First-principles data

GFN1-xTB (tight binding) gives Al₄InP₂As₃ [R3m] (+2% uniaxial strain parallel to [0001]) a mean atomic volume of 23 Å^3/atom. MACE-MPA-0 (machine-learned potential) gives Cu₂CdO₃ [I4̄m2] (remark: doubtful: it relaxed to a cell whose proportions differ from the given one's by over 8%; without LO-TO splitting) a highest-frequency Γ mode without LO–TO splitting of 392 1/cm. LDA gives ordered Hf₀.₅Ti₀.₅Si [P2₁/m] (biaxial ε_∥ = -0.8%, (001) plane) a computed band-gap energy of 0.0 eV. GGA-PBE gives chromium(III) vanadate-III (-1.5% uniaxial strain parallel to [001]) a total magnetic moment per atom of 0.5 μB/atom. CHGNet 0.3.0 (machine-learned potential) gives AgSbHf₂O₆ [R3] (remark: without LO-TO splitting) a highest-frequency Γ mode without LO–TO splitting of 651 1/cm. GGA-PBE gives Ta₂W₂Ti [Cm] (-1.2% uniaxial strain parallel to [001]) a density of states within about 0.2 eV of the Fermi energy of 1.100 states/eV per atom, a strain energy of 1.708 meV atom⁻¹ and a tension-positive uniaxial stress of -2.585 GPa. GGA-PBE predicts that NiCo₂Ru₃ [P3̄m1] has a density of states within about 0.2 eV of the Fermi energy of 1.302 states/eV per atom, a spin polarization near the Fermi level of -4.85 % and a maximum local spin moment of 1.034 μB. GGA-PBEsol gives Zn₂Cd₂S₃Se [P3m1] (+1.2% uniaxial strain parallel to [11̄00]) a computed minimum vertical band gap of 0.627 eV. PET-OMat-S (machine-learned potential) predicts that Co₃Nb [Pm3̄m] (keeping the NbIr₃ lattice) (remark: without LO-TO splitting) has a highest-frequency Γ mode without LO–TO splitting of 132 1/cm. GGA-PBEsol predicts that Hf₂PbBaO₆ [P4/mmm] (remark: doubtful) has a m_e* of 0.83 m_e. CHGNet 0.3.0 (machine-learned potential) gives InCa₃ [Fm3̄m] (biaxial ε_∥ = +1.5%, (111) plane) a strain energy of 2.054 meV atom⁻¹ and a half-trace of the in-plane stress tensor (compression negative) of 0.617 GPa. GGA-PBE predicts that spinel zinc gallium oxide has an E_f of -1.8 eV per atom. As measured, YTaO4 (M' monoclinic, P2/c) has a formation enthalpy of -2067 kJ/mol, or -3.571 eV/atom (powder, 298 K, oxide melt solution calorimetry with literature oxide enthalpies). GGA-PBE gives yttrium orthotantalate [P4̄m2] (remark: doubtful: it includes the strain energy of another functional's geometry) an E_f of -3.1 eV per atom. PBE+D3(BJ) predicts that AlB₃N₄ [Imm2] (remark: doubtful) has a lattice constant b of 12.68 Å. GGA-PBE predicts that ordered Sn₀.₁₂₅Si₀.₃₇₅Ge₀.₅ [P3m1] (biaxial ε_∥ = +2.4%, (0001) plane) has a length of lattice vector a of 4.154 Å, a lattice constant c of 26.63 Å, a ρ_calc of 4.118 g cm⁻³, a mean nearest-neighbor separation of 2.484 Å, a shortest Sn–neighbor distance in the first coordination shell of 2.609 Å and a longest Sn bond length in the first coordination shell of 2.686 Å. LDA predicts that KLaTi2O6 [P4/mmm] has a m_e* of 0.57 m_e.